Calculated properties

formula; space group; case; method; remark; result; experiment
TcCuF6; R-3; +1.5% biaxial strain in the (0001) plane; DFT (PBEsol); doubtful: the average over energy may be far from the value at the Fermi level itself, and can even change the other way; DOS within ~0.2 eV of E_F 1.548 states/eV per atom; -
cubic ZrCo2Zn; Fm-3m; -; DFT (PBEsol); -; mean atomic volume 13.1 Å3/atom; -
monoclinic In3Ga3Sb5As; Pm; -; DFT (r2SCAN); doubtful: the gap is so narrow that the bands may be crossed or inverted; theoretical E_gap 0.12 eV; -
Fe3Rh2; P4/mmm; -; hybrid DFT (HSE06); -; theoretical E_gap 0.00 eV; -
monoclinic HfNbSeTe3; Pm; -; r2SCAN+rVV10; -; mean atomic volume 27.4 Å3/atom; -
monoclinic Al4Ge4Te3S; Pm; using the Ga4Ge4Te3S cell parameters; GW (G0W0 from r2SCAN); -; theoretical E_gap 1.45 eV; -
PtTaNbTe6; Cm; -; r2SCAN+rVV10; -; mean atomic volume 27.4 Å3/atom; -
HfSe3; Cmcm; -; r2SCAN+D3(BJ); -; mean atomic volume 23.8 Å3/atom; -
hexagonal TiPt6Ge6; P6/mmm; -; MS1; -; net spin moment 0.09 μB/atom; -
triclinic TaNb3P8; P1; biaxially strained by +3.6% in the (001) plane; hybrid DFT (HSE06); -; theoretical E_gap 0.00 eV; -
hexagonal Ge3SiC4; P-6m2; ε_[11-20] = -2%, uniaxial; HLE16; -; electron band mass 0.55 m_e; -
D022 NbPd3; I4/mmm; biaxially strained by -1.2% in the (001) plane; PET-MAD-S 1.6 (machine-learned potential); -; mean atomic volume 15.1 Å3/atom; unstrained NbPd3 (I4/mmm): volume 15.01 Å³/atom (diffraction)
BaCa2Ag2Ga2; R-3m; on the lattice of BaCa2Zn2Ga2; vdW-DF; -; DOS within ~0.2 eV of E_F 0.928 states/eV per atom; -
tetragonal CsTl2NbSe4; I-42m; using the CsTl2NbS4 cell parameters; hybrid DFT (HSE06); -; theoretical E_gap 2.71 eV; -
cubic calcium metasilicate perovskite; -; biaxially strained by -0.75% in the (001) plane; DFT (PBEsol); -; "orientationally averaged effective hole mass (harmonic average) 0.883 m_e; E(ε) − E(0) 1.318 meV per atom; average of the two in-plane principal stresses (tension taken as positive) -3.186 GPa"; -
In2Ge2S7; Fd-3m; -; DFT (r2SCAN); -; "unit cell dimension a 12.17 Å; ρ 4.416 g/cm^3; average nearest-neighbour interatomic distance 2.453 Å; shortest bond length from In to its first coordination sphere 2.635 Å; maximum distance from In to its first-shell neighbors 2.948 Å"; -
antiperovskite Ca3SnO; Pm-3m; P = 0.5 GPa; r2SCAN50; -; theoretical E_g (direct) 2.400 eV; -
trigonal In3Al3As5Sb; P3m1; using the In3Al3P5Sb cell parameters; DFT-LDA; -; theoretical E_gap 0.00 eV; -
tetragonal strontium copper tellurate; I4/m; -; DFT-LDA; -; net spin moment 0.10 μB/atom; -
In5Al2P5As2; Imm2; -; hybrid DFT (HSE06); -; theoretical E_g (direct) 1.538 eV; -
rhombohedral Hf3CrN4; R-3m; -; SevenNet-0 (machine-learned potential); -; "polycrystalline shear modulus in the Voigt-Reuss-Hill approximation 77.27 GPa; isotropic Young's modulus in the Voigt–Reuss–Hill (VRH) scheme 209.0 GPa; single-crystal elastic constant C11 343.1 GPa; single-crystal elastic constant C12 193.2 GPa; single-crystal elastic constant C13 184.6 GPa; single-crystal elastic constant C33 312.2 GPa"; -
tetragonal Ta8Ge; I4/mmm; -; r2SCAN+rVV10; -; enthalpy of formation -0.07 eV atom⁻¹; -
2H-cuprous chromite; -; ↑↓↑↓ spin order; hybrid DFT (HSE06); -; theoretical E_gap 3.27 eV; CuCrO2 (R-3m): band gap 3.2 eV
orthorhombic BeSe2; Pnnm; P = 2 GPa; PET-MAD-S 1.6 (machine-learned potential); -; mean atomic volume 17.3 Å3/atom; -
monoclinic CuBi2O6; C2; -; hybrid DFT (HSE06); -; theoretical E_gap 0.00 eV; -
rhombohedral Na5H4F; R-3m; -; DD-r2SCANH; -; theoretical E_gap 6.46 eV; -
Au3Mg4; I4/mmm; +3.6% biaxial strain in the (110) plane; DFT (r2SCAN); -; mean atomic volume 19.5 Å3/atom; -
hexagonal HfAuGa; P-62m; -; DFT (PBEsol); without LO-TO splitting; maximum zone-center phonon frequency (no LO-TO splitting) 182 cm⁻¹; -
tetragonal Co2ZrSi2; I4/mmm; biaxially strained by +3% in the (100) plane; hybrid DFT (HSE06); -; DOS within ~0.2 eV of E_F 0.296 states/eV per atom; -
cubic Cu6SnMoS8; F-43m; +3.6% shear deformation between [110] and [001]; hybrid DFT (HSE06); -; "average nearest-neighbour interatomic distance 2.297 Å; shortest bond length from Cu to its first coordination sphere 2.313 Å; maximum distance from Cu to its first-shell neighbors 2.339 Å"; -
Sc2Rh4ZnPb; R-3m; -; hybrid DFT (HSE06); -; DOS within ~0.2 eV of E_F 0.131 states/eV per atom; -
WTiSn2Te8; C2/m; -; PET-OMAD-S (machine-learned potential); -; enthalpy of formation -0.18 eV atom⁻¹; -